First-principles data

Ti2GeC MAX phase; vdW-DF-cx; volume per atom: 13.1 Å^3/atom
In2BP3O12 (space group P63/m, hexagonal); PBE; volume per atom: 13.1 Å^3/atom; vs experiment: volume 12.42 Å³/atom (293 K, diffraction)